Calculated properties

According to LDA, Cd₂SnSSe₂ (P-3m1, #164) has an atomic volume of 21.9 Å³/atom.
According to PBEsol, Zn3PbTe4 (Pm-3m) has a bulk modulus B_0 of 57 GPa.
According to r2SCAN, SnSi₃Te₈ (C2, #5) has a formation energy of -0.11 eV per atom.
At the PBEsol level, HfB₁₂ (hafnium dodecaboride) (Fm-3m, #225) shows an isotropic Poisson ratio (VRH) of 0.171, a v_L (polycrystal) of 10.03 km s⁻¹, a transverse acoustic velocity v_T in polycrystalline form of 6.319 km s⁻¹ and an elastic-constant Debye temperature T_D of 1051 K.
According to PET-OMat-S (machine-learned potential), Sr₂NiO₃F (P4/nmm, #129) has a bulk modulus B_0 of 91 GPa.
At the HSE06 level, MgY₃Ga₂ (P4/mmm, #123) shows a formation energy of -0.50 eV per atom.
At the AM05 level, Rb2LiCrI6 (P-3m1) (-1.5% biaxial strain in the (0001) plane) shows a magnetization M of 0.30 μ_B/atom.
According to rev-vdW-DF2, AuCuBi₂O₂S₂ (P-4m2, #115) has a wavenumber of the lowest-lying optical phonon at the Brillouin zone centre (negative if imaginary) of -122.5 cm^-1, a strong-absorption edge at α = 10 × 10⁴ cm⁻¹ of 1.299 eV, a reflectance R at λ = 589 nm of 33.67 %, a RI at 589 nm of 3.456, an imaginary part of the refractive index at 589 nm of 0.993 and a RI at 193 nm of 1.778.
According to evGW@r²SCAN, Sr₂FeAsO₆ (I4/m, #87) (FM state) has a strong-absorption edge at α = 10 × 10⁴ cm⁻¹ of 5.418 eV, a reflectance R at λ = 589 nm of 12.29 %, a RI at 589 nm of 2.079, an imaginary part of the refractive index at 589 nm of 0.000, a RI at 193 nm of 2.550 and an imaginary part of the refractive index at 193 nm of 1.246.
At the r2SCAN level, BaSrPb (P4/nmm, #129) (at the lattice parameters of BaCaPb) (remark: doubtful: the gap is so narrow that the bands may be crossed or inverted) shows a computed VBM–CBM gap of 0.13 eV.
According to MACE-MPA-0 (machine-learned potential), Lu₃ZrRu₄ (C2/m, #12) has a G_H of 51.57 GPa, a modulus of elasticity (Hill average) of 137.1 GPa, an isotropic Poisson ratio (VRH) of 0.329, a v_L (polycrystal) of 4.180 km s⁻¹, a transverse acoustic velocity v_T in polycrystalline form of 2.108 km s⁻¹ and an elastic-constant Debye temperature T_D of 267.3 K.
At the r²SCAN+D3(BJ) level, C₆H₄ClNO (P2₁, #4) (biaxial ε_∥ = +2%, (100) plane) shows an atomic volume of 11.9 Å³/atom.
At the mTASK level, Ga5AlP5As (P3m1) shows a computed VBM–CBM gap of 2.10 eV.
At the r2SCAN level, LiSr₂AuO₄ (P4/mmm, #123) (under biaxial strain of +2% in the (001) plane, other dimensions fixed) shows an effective mass of electrons of 1.01 m0.
According to MACE-MPA-0 (machine-learned potential), Ti₂Co₄ZnAl (P4/mmm, #123) has a formation energy of -0.42 eV per atom.
According to HSE06, BaLaPSe (R3m) has an atomic volume of 31.8 Å³/atom.
According to r2SCAN, Tl₂SeCl₄Br₂ (I4/mmm, #139) has an effective mass of electrons of 0.50 m0.
According to r2SCAN, SmCuO₂ (R-3m, #166) (remark: doubtful: it includes the strain energy of another functional's geometry) has a formation energy of -2.35 eV per atom.
At the PBEsol level, K₂NbVS₄ (P-6m2, #187) (remark: without LO-TO splitting) shows an ω_max(Γ) of 434 cm^-1.
At the r²SCAN+D4 level, C₈H₁₈As₂O₄ (C2/m, #12) (at 2 gigapascals) shows a hole effective mass (harmonic mean over directions) of 3.364 m0.
According to LDA, CrSbO₄ (chromium antimonate) (Cmmm, #65) has an average DOS within approximately ±0.2 eV of the Fermi level of 0.223 states/eV per atom, a DOS spin polarization near E_F of 61.59 % and a maximum atom-resolved spin moment of 2.566 μ_B.
At the HSEsol level, Cu₂SO₄ (dicopper sulfate) (P2/c, #13) shows a computed VBM–CBM gap of 2.42 eV.
At the r²SCAN+SOC level, Ta3NbW2Ag2 (Pmm2) (at 3 GPa) shows an average DOS within approximately ±0.2 eV of the Fermi level of 0.779 states/eV per atom.
At the LDA level, LuHBrI (P-3m1, #164) (P-3m1 ordering, 15% unlike pairs) (remark: doubtful: it includes the strain energy of another functional's geometry) shows an E_rel (reference: P-3m1 ordering, 10% unlike pairs) of 0.754 meV/atom.
At the HSE03 level, Rh₂ZnPtBi₈ (I4/mmm, #139) shows a computed VBM–CBM gap of 0.00 eV.
At the r2SCAN level, GdAg₂In (P4/mmm, #123) (P4/mmm ordering, 33% unlike pairs) shows an average DOS within approximately ±0.4 eV of the Fermi level of 0.514 states/eV per atom, a DOS spin polarization near E_F of 13.60 % and a maximum atom-resolved spin moment of 6.893 μ_B.
At the r2SCAN level, Cd₃Hg₂ZnTe₆ (Cm, #8) shows a computed E_g^dir of 0.580 eV.
Measurements on unstrained WV2O6 (P42/mnm) find an ordered moment of 0.9 μB (for V, neutron powder diffraction). According to r2SCAN, inverse trirutile WV₂O₆ (under uniaxial strain of -1.5% in the [100] direction) has an average DOS within approximately ±0.4 eV of the Fermi level of 0.370 states/eV per atom, a DOS spin polarization near E_F of 99.17 %, a maximum atom-resolved spin moment of 1.564 μ_B, an energy relative to the unstrained structure of 1.074 meV/atom and a uniaxial tensile stress (negative in compression) of -2.243 GPa.
At the BEEF-vdW level, IrCu₁₁ (P-62m, #189) (at the lattice parameters of IrCo₁₁) shows an average DOS within approximately ±0.4 eV of the Fermi level of 0.400 states/eV per atom.
At the PBEsol level, CaScMn2Ge2 (P-3m1) (spins 120° spiral) shows an average DOS within approximately ±0.4 eV of the Fermi level of 0.835 states/eV per atom, a maximum atom-resolved spin moment of 3.020 μ_B and an E − E(FM start) of 32.75 meV per Mn atom.
At the HISS level, Ba₂Au₃Sn₄As (P-4m2, #115) shows an atomic volume of 26.4 Å³/atom.
At the PET-OMat-S (machine-learned potential) level, ZrVCu₂Ga₄ (P4mm, #99) (under uniaxial strain of +3% in the [100] direction) shows an energy relative to the unstrained structure of 4.260 meV/atom and a uniaxial tensile stress (negative in compression) of 3.017 GPa.